PBEsol predicts that GeLiP [R3m] has a theoretical smallest valence-to-conduction band gap at the same k-point of 1.252 eV.
r2SCAN predicts that CuRu [I4₁/amd] has a calculated density of 10.87 g/cc, a mean nearest-neighbour (NN) spacing of 2.606 Å, an a of 3.702 Å, a lattice constant c of 7.339 Å and an average of the 12 shortest interatomic distances from the Cu site of 2.610 Å.
PBEsol gives BaCaGa [I4mm] a formation enthalpy of -0.3 eV per atom.
HSE06 predicts that As₄GePb₂Sn [I4̄] has a theoretical band gap of 0.3 eV.
MACE-MPA-0 (machine-learned potential) predicts that Cu₂InNi [I4̄m2] has a C44 of 73.19 GPa, a polycrystalline Poisson's ratio ν (Hill average) of 0.377, a longitudinal wave speed c_L in a polycrystal of 4.319 km s⁻¹, an isotropic aggregate V_S of 1.921 km s⁻¹ and an elastic-constant Debye temperature T_D of 268.9 K.
r²SCANh gives AgCl₄Cs₂F₂Tl [I4/mmm] a theoretical band gap of 1.4 eV.
PBEsol gives AgRh₂Zn₃ [P4/mmm] an in-plane ρ_0 × λ (⊥ c) of 12.04 10⁻¹⁶ Ω m², a ρλ along the c-axis of 21.33 10⁻¹⁶ Ω m², a polycrystalline Poisson's ratio ν (Hill average) of 0.322, a longitudinal wave speed c_L in a polycrystal of 4.924 km s⁻¹, an isotropic aggregate V_S of 2.522 km s⁻¹ and an elastic-constant Debye temperature T_D of 351.0 K.
HSE06 gives Co₂NbSi₂ [I4/mmm] (+2.4% biaxial strain in the (100) plane, other dimensions held) a theoretical band gap of 0.0 eV.
MS2 predicts that Heusler GeLiPd₂ has a theoretical band gap of 0.0 eV. Measurements on GeLiPd2 (Fm-3m) find a band gap of 0 eV (a metal, no gap).
PBEsol predicts that MgSnZr₂ [I4/mmm] (remark: without LO-TO splitting) has a highest Γ-point phonon frequency of 281 cm⁻¹.
PBEsol+SOC gives AlCrCu₂O₄ [C2/m] a largest single-site spin moment (m_max) of 2.639 Bohr magnetons and a maximum absolute site-resolved orbital moment m_orb of 0.027 Bohr magnetons.
MEAM (force field) predicts that Mn3FeNi2 [P4/mmm] (+1.5% biaxial strain in the (110) plane) has a cell volume per atom of 12 Å3/atom.
PET-OMAD-S (machine-learned potential) gives gamma-CuTi [P4/nmm] (+1.2% biaxial strain in the (100) plane) (remark: without LO-TO splitting) a highest Γ-point phonon frequency of 299 cm⁻¹.
PBEsol predicts that Pb₂Y [Cmcm] (-1.5% biaxial strain in the (100) plane) (remark: without LO-TO splitting) has a highest Γ-point phonon frequency of 156 cm⁻¹.
PET-MAD-S 1.6 (machine-learned potential) predicts that zinc-blende InP (-1.5% biaxial strain in the (110) plane) has an E_strained − E_unstrained of 4.472 meV per atom and a mean in-plane stress σ_∥ (positive = tensile) of -1.881 GPa.
HSE06 gives CuMo [Pmmn] (on the lattice of TaCu) a near-Fermi-level density of states (DOS, window half-width ≈ 0.2 eV) of 0.566 states/eV per atom and a mean carrier speed at the Fermi energy of 4.759 10⁵ m/s.
r2SCAN gives Li2TiN2 [P-3m1] (+2.4% uniaxial strain along [1-100]) a theoretical smallest valence-to-conduction band gap at the same k-point of 1.623 eV.
Hartree-Fock predicts that YCuOS [P4/nmm] (at 5 GPa) has a lowest zone-center optical phonon frequency (negative if imaginary) of 49.49 cm⁻¹.
r2SCAN gives RhRu [P6̄m2] a bulk modulus B of 313 GPa.
optB88-vdW predicts that BaSr3O4 [Pm-3m] (-2% biaxial strain in the (001) plane) has a lowest zone-center optical phonon frequency (negative if imaginary) of 36.42 cm⁻¹.
HSE06 predicts that B2 CoSi (+1% uniaxial strain along [001], other dimensions held) has a theoretical band gap of 0.0 eV.
r2SCAN predicts that AgBrI₂K₂ [Immm] has a formation enthalpy of -1.4 eV per atom.
DD-PBE0 predicts that CsH₂RbS₂ [Pm] has a theoretical smallest valence-to-conduction band gap at the same k-point of 5.817 eV.
HSE06 gives F₆Li₂Zr [P3̄1m] a theoretical band gap of 9.0 eV.
LDA gives CaZn2SiGe [Cmcm] a cell volume per atom of 18 Å3/atom.
PBEsol+DMFT predicts that OSn₂V₆ [P3̄m1] has a theoretical band gap of 0.0 eV.
HSE12s predicts that As₄PdSr₃ [Immm] has a cell volume per atom of 27 Å3/atom.
PET-OMAD-S (machine-learned potential) gives GeInSb [P2₁3] (on the lattice of AuGeSb) (remark: without LO-TO splitting) a highest Γ-point phonon frequency of 234 cm⁻¹.
PET-OMat-S (machine-learned potential) predicts that ordered Ca₀.₂₅Sr₀.₇₅S [P4/mmm] (remark: without LO-TO splitting) has a highest Γ-point phonon frequency of 271 cm⁻¹.
PET-OMAD-S (machine-learned potential) gives Ag₅PdSn₂ [I4/mmm] a bulk modulus B of 102 GPa.
PBEsol predicts that MgO [P3m1] has a lowest zone-center optical phonon frequency (negative if imaginary) of 93.80 cm⁻¹.
PBEsol predicts that Hf2Mo2C3N [Pmmm] has a cell volume per atom of 11 Å3/atom.